First-principles data

crystal, symmetry, case, experiment, theory, remark, result
yttrium ruthenium indium carbide YRu2In2C, P4/mmm, -, -, HSE, -, volume per atom 17.4 Å^3/atom
MoNbSe3Te, P3m1, -, -, rSCAN, "doubtful: a missing or small moment may come from starting with too little spin, or none", density of states N(E) averaged over approximately E_F ± 0.2 eV 0.541 states/eV per atom; largest single-site spin moment (m_max) 0.000 μB
LiCa2AgBr6, R3, +3% uniaxial strain along [1-100], -, HSE, -, unit-cell parameter a 7.328 Å; c-axis lattice parameter 19.52 Å; density 3.783 g/cc; mean nearest-neighbour distance 2.787 Å; minimum first-shell coordination distance d_min of Br 2.681 Å; largest Br–ligand distance in the first coordination shell 3.127 Å
Sc3In2N5, R-3m, -, -, PET-OMAD-S (machine-learned potential), -, volume per atom 11.7 Å^3/atom
Ru3Sb2, P-3m1, -, -, HSE, -, bulk modulus K 194 GPa
barium aluminum germanide Ba2Al7Ge, P-4m2, -, -, r2SCAN+SOC, -, theoretical bandgap 0.00 eV
LaNiZn, P4/nmm, -, -, HISS, -, density of states N(E) averaged over approximately E_F ± 0.2 eV 0.559 states/eV per atom
Lu2ScSn3O6, C2/m, -, -, optPBE-vdW, -, volume per atom 16.6 Å^3/atom
Ge2LaSiTi, I-4m2, -, -, HSE, doubtful: it includes the strain energy of another functional's geometry, enthalpy of formation -0.54 eV per atom
BaCaY4O8, F-43m, -, -, r²SCAN, -, enthalpy of formation -3.59 eV per atom
rock-salt SZn, Fm-3m, -, SZn (F-43m): highest zone-centre phonon 277 cm⁻¹ (Raman scattering at room temperature), r²SCAN, doubtful; without LO-TO splitting, ω_max(Γ) 83 cm⁻¹
ordered In0.5Ga0.5Se, R3m, -, -, GGA-PBEsol, -, volume per atom 22.3 Å^3/atom
CGe2Si3, I-4m2, -, -, GGA-PBEsol, -, density of states N(E) averaged over approximately E_F ± 0.2 eV 0.086 states/eV per atom
NiAg4 intermetallic, I4/m, -, -, DFT-LDA, doubtful: it includes the strain energy of another functional's geometry, enthalpy of formation 0.16 eV per atom
Ba2CaB2Se4O2, P-1, -, -, DD-RSH-CAM, -, theoretical bandgap 4.27 eV
CuOPdSb, P4/nmm, using the PdCuAsO cell parameters, -, HSE, -, density of states N(E) averaged over approximately E_F ± 0.2 eV 0.299 states/eV per atom
TiMoNi, Fmmm, -, -, optPBE-vdW, -, density of states N(E) averaged over approximately E_F ± 0.2 eV 1.106 states/eV per atom
Ba2Ni2In intermetallic, R-3m, at 4 GPa, -, PET-OMat-S (machine-learned potential), without LO-TO splitting, ω_max(Γ) 241 cm⁻¹
CoN, F-43m, at 12 GPa, -, PBEsol+DMFT, -, largest paramagnetic-state d-shell local moment at long times 0.237 μB; instantaneous d-shell moment (maximum over sites) 1.610 μB; effective mass enhancement 1.404
BaSr3H6Br2, Cm, -, -, r²SCAN, -, density 4.112 g/cc; mean nearest-neighbour distance 2.613 Å; unit-cell parameter a 16.42 Å; lattice parameter b 4.238 Å; c-axis lattice parameter 7.343 Å; β (conventional cell) 116.5 degrees
ordered Rb2Se0.5Te0.5, P4/mmm, -, -, r²SCAN, -, density 3.180 g/cc; mean nearest-neighbour distance 3.557 Å; unit-cell parameter a 5.862 Å; c-axis lattice parameter 8.336 Å; Rb-site bond length averaged over the 10 nearest neighbours 3.930 Å
zinc oxide ZnO, -, -, band gap 3.44 eV (0 K), DD-PBE0, -, theoretical bandgap 2.93 eV
TiIrCoAl intermetallic, F-43m, -, -, PET-OMat-S (machine-learned potential), -, enthalpy of formation -0.82 eV per atom
C15 NbCr2, Fd-3m, "+1.6% uniaxial strain along [001], other dimensions held", -, PET-OMat-S (machine-learned potential), -, minimum optical phonon frequency ω_min at the Γ point (imaginary modes negative) 183.1 cm⁻¹